First-principles data

## SmPtSn in No. 62
PBEsol, harmonic results
mean force constant of Sn (PBEsol): 150 N/m

## NaRh2O4H in No. 164
r²SCAN, harmonic results
lowest zone-center optical phonon frequency from r2SCAN (imaginary modes shown as negative): 62 1/cm
highest zone-centre mode frequency from r²SCAN, neglecting LO–TO splitting: 1374 1/cm
lowest r2SCAN vibrational frequency among modes that double the unit cell (negative for an imaginary mode): -626 1/cm
frequency of the most unstable phonon mode from r2SCAN (negative, or 0 if all modes are stable): -721 1/cm
highest phonon frequency calculated with r2SCAN: 1681 1/cm

## LiBi(CO3)2 in No. 26
HSE06, on the structure from r²SCAN results
optical dielectric constant ε∞ calculated with HSE06: 3.14

## BaF2 in No. 189
HSE results
theoretical Eg: 8.42 eV
expt.: BaF2 (cubic fluorite, Fm-3m): band gap 11.0 eV

## Ni5Be3Si4 in R-3m
r²SCAN results
theoretical density: 5.57 g cm⁻³
energy relative to competing phases: 10 meV atom⁻¹
cohesion energy: 4.90 eV/atom
DOS(EF): 0.28 per eV per atom

## ZrRu3B in No. 221
r²SCAN results
formation energy per atom: -0.50 eV/atom

## Tl5In(PO4)2 in No. 1
r²SCAN+rVV10 results
theoretical Eg: 1.81 eV

## Na2Zn2AsP in Pmmn
r²SCAN results
magnetization M: 0.00 μB/atom

## Ba3IrN3 in No. 176
GGA-PBEsol results
theoretical density: 7.02 g cm⁻³
DOS(EF): 0.60 per eV per atom

## BiCl3 in Pnma
r²SCAN results
magnetization M: 0.00 μB/atom

## Ca4Ni3C5 in No. 12
r²SCAN+rVV10 results
formation energy per atom: -0.26 eV/atom

## AgGa3As2Se2 in No. 115
r²SCAN+rVV10 results
theoretical Kane energy EP of the lowest direct interband transition: 4.94 eV

## YTiSbO6 in No. 149
a calculation of effective masses (r²SCAN on HSE06's structure, without spin-orbit coupling) results
lowest hole effective mass in any crystal direction: 2.42 mₑ
hole effective mass in the heaviest direction: 9.71 mₑ
splitting between the top two valence bands at the VBM: 0.31 eV
closest approach in energy of the next band to the lowest conduction band in the vicinity of the CBM: 0.58 eV
minimum splitting between the top two valence bands near the VBM: 0.00 eV
abs(Ec↑ − Ec↓): 0.00 eV

## AgReO4 in No. 152, compare: structure
GGA-PBEsol results
PBEsol equilibrium volume: 23.40 A^3/atom
E_f (PBEsol): -1.233 eV/atom
expt.: AgReO4 (I41/a): formation enthalpy -176 kcal/mol (298 K); AgReO4 (I41/a): volume 14.18 Å³/atom (297 K, diffraction)

## Sr2Ag2Te in No. 166
r²SCAN+rVV10 results
V/N: 30.7 A^3/atom

## ε-GaSe
r²SCAN results
DOS effective mass of electrons mde: 0.14 mₑ
electron effective mass in the lightest direction: 0.14 mₑ
effective electron mass mn* in the direction of largest mass: 0.15 mₑ
vertical energy gap from the conduction band edge to the next band up: 0.95 eV
valence-band DOS effective mass: 0.61 mₑ
lowest hole effective mass in any crystal direction: 0.14 mₑ
expt.: hole mass 1.1 m_e (epsilon (AB stacking), in the basal plane, 85 K, ARPES); GaSe (phase not stated): electron mass 0.5 m_e (in the basal plane, indirect-gap conduction band minimum)

## rock salt ThP
GGA-PBEsol results
electrical resistivity of a square nanowire 8 nm wide at 300 K: 20.8 micro-ohm cm

## Mg5CdTe2O12 in No. 1
PBE0 results
V/N: 11.4 A^3/atom

## beta-GaO(OH)
r²SCAN, of the electrons alone, at long wavelengths results
refractive index: 1.909
birefringence magnitude: 0.014
expt.: GaO(OH) (orthorhombic, Pnma): refractive index 1.84 (single value)

## NiAs-type TiAs in P63/mmc
rev-vdW-DF2 results
V/N: 17.5 A^3/atom

## Hf2AuC in No. 194
phonons alone in PBEsol, at 300 K results
electron λ_mfp(300 K): 3.3 nm

## CsSnP in No. 156
optB88-vdW results
formation energy per atom: -0.43 eV/atom

## Co2CrO6 in C2/m
r²SCAN results
formation energy per atom: -1.45 eV/atom

## PtSe2 in No. 186
r²SCAN+rVV10 results
V/N: 22.0 A^3/atom
expt.: PtSe2 (P-3m1): volume 20.18 Å³/atom (diffraction)